DFT results

SrLa4Al4TiO15 in Pmma was studied in MPB, on r2SCAN with the gap of HSE06, where its min. wavelength for anomalous dispersion (negative β_2) in a waveguide equals 590 nm.

Within DFT-HSE06, CdBeSe2 in Pna2_1, No. 33 is found to have a computed band-gap energy of 2.86 eV.

Within r2SCAN+rVV10, the (11-1) surface of KScH2As2O8 in C2/c, No. 15 is found to have a surface energy γ of 0.51 J m-2.

HfSiO4 in I4_1/amd, No. 141 was studied in Boltzmann equation in the hybrid HSE06, where its κ_L anisotropy (max/min) at 300 K from the HSE06 phonon BTE equals 1.18, its lowest principal lattice thermal conductivity (LTC) at 300 K from an HSE06 phonon BTE calculation equals 18.85 W/(m·K), its mean relative phonon linewidth at 300 K (BTE, HSE06) equals 1.00 % and its κ_l,avg (HSE06, T = 300 K) equals 19.97 W/(m·K). Measurements on it find a thermal conductivity of 11 W/(m K) (polycrystal, 295 K).

Within DFT-r2SCAN, ordoñezite (ZnSb2O6) is found to have a modulus of elasticity in shear of 95 GPa and an elastic modulus (E) of 245 GPa.

Within r2SCAN+U, Li4Sn5O12 in C2/c is found to have a modulus of elasticity in shear of 59 GPa and an elastic modulus (E) of 148 GPa.

Within DFT-r2SCAN, Ni3ZnSi2 in P1, No. 1 is found to have a modulus of elasticity in shear of 78 GPa and an elastic modulus (E) of 205 GPa.

Within r2SCAN+rVV10, Rb5Bi2Sb2 in C2/m, No. 12 is found to have a crystal density of 4.51 g/cm^3, an energy above the convex hull of competing phases of 4 meV per atom, an E_coh of 2.17 eV atom⁻¹ and a D(E_F) of 0.26 per eV per atom.